Computed values

GFN1-xTB (tight binding) gives 6H-SiC (No. 186) (under biaxial strain of +2.4% in the (11-20) plane, other dimensions fixed) an energy relative to the unstrained structure of 19.63 meV per atom and a ⟨σ$_{∥}$⟩ (tension positive) of 11.06 GPa.

PBE gives ZrTa$_{2}$B$_{6}$ (No. 166) a compression modulus of 283 GPa.

rev-vdW-DF2 gives CuAu-ordered In$_{0.5}$Ga$_{0.5}$P (No. 115) (+1.5% isotropic strain within the (001) plane) an energy relative to the unstrained structure of 3.159 meV per atom and a ⟨σ$_{∥}$⟩ (tension positive) of 1.474 GPa.

PBE gives TaRe (No. 129) a density of states N(E) averaged over approximately E$_{F}$ ± 0.2 eV of 0.648 states/eV per atom and a mean Fermi velocity ⟨v$_{F}$⟩ of 3.868 10⁵ m/s.

PBEsol gives BaAuSb (No. 194) a VRH shear modulus G of 29.08 GPa, a Young's modulus (Voigt–Reuss–Hill average) of 73.43 GPa, a single-crystal elastic constant C11 of 116.4 GPa, a single-crystal elastic constant C12 of 47.85 GPa, a single-crystal elastic constant C13 of 27.93 GPa and a single-crystal elastic constant C33 of 58.87 GPa.

PET-OMAD-S (machine-learned potential) predicts that CaMg$_{2}$SbAs (No. 156) (superlattice, 3/3 stacking) has an isotropic average of the lattice thermal conductivity tensor at room temperature of 2.911 W/m-K, an in-plane (⊥ c) lattice thermal conductivity at room temperature of 3.190 W/m-K, a lattice thermal conductivity parallel to c (300 K) of 2.352 W/m-K and a Tr(κ$_{L}$)/3 at room temperature with zero isotopic mass variance of 2.933 W/m-K.

PBEsol gives rock-salt NbC (No. 225) (under 5 GPa pressure) an atomic volume of 10.8 Å3/atom. Measurements on NbC (Fm-3m) at ambient pressure find a volume of 11.16 Å³/atom (diffraction).

optB88-vdW gives HfSiC$_{2}$ (No. 160) (uniaxial strain ε = +1% along [0001]) an energy relative to the unstrained structure of 1.318 meV per atom and a uniaxial stress σ (positive in tension) of 3.227 GPa.

PBEsol predicts that Y2AsPO8 (I-4m2) has a crystal density of 4.557 g cm⁻³, a mean nearest-neighbour distance of 1.739 angstrom, a cell length a of 6.985 angstrom, a lattice parameter c of 6.149 angstrom, an average distance d$_{avg}$ from P to the 4 nearest atoms of 1.555 angstrom and an average distance d$_{avg}$ from As to the 4 nearest atoms of 1.701 angstrom.

r²SCAN gives cubic BAs (-2.25% axial strain along [110] at fixed cross-section) an energy relative to the unstrained structure of 7.758 meV per atom and a uniaxial stress σ (positive in tension) of -8.142 GPa.

B3LYP gives β-Li$_{3}$Sb a calculated band gap E$_{g}$ of 1.78 eV. In the lab, it shows a band gap of 1.25 eV (β).

PET-OMAD-S (machine-learned potential) gives HInO$_{2}$ (No. 31) (remark: without LO-TO splitting) an ω$_{max}$(Γ) of 1927 cm^-1.

PBEsol gives KLiTe (No. 129) (uniaxial strain ε = -1% along [001]) a cell length a of 4.789 angstrom, a lattice parameter c of 7.570 angstrom, a crystal density of 3.322 g cm⁻³, a mean nearest-neighbour distance of 3.051 angstrom, a min. Li–1NN distance of 2.834 angstrom and a d$_{max}$ from Li to its first coordination shell of 2.834 angstrom. In experiments on unstrained KLiTe (P4/nmm), a = 4.839, c = 7.717 Å (diffraction).

r²SCAN predicts that WSiC2 (P-4m2) has a crystal density of 8.395 g cm⁻³, a mean nearest-neighbour distance of 1.933 angstrom, a cell length a of 3.156 angstrom, a lattice parameter c of 9.374 angstrom and a mean bond length between the W site and its 4 nearest neighbours of 2.030 angstrom.

PBEsol predicts that T2-MgAl$_{2}$C$_{2}$ (No. 164) has a cell length a of 3.375 angstrom, a lattice parameter c of 5.773 angstrom, a crystal density of 2.983 g cm⁻³ and a mean nearest-neighbour distance of 2.101 angstrom. Experimentally, it has a = 3.368 Å.

r²SCAN predicts that HfVNbN$_{3}$ (No. 107) has an atomic volume of 10.6 Å3/atom.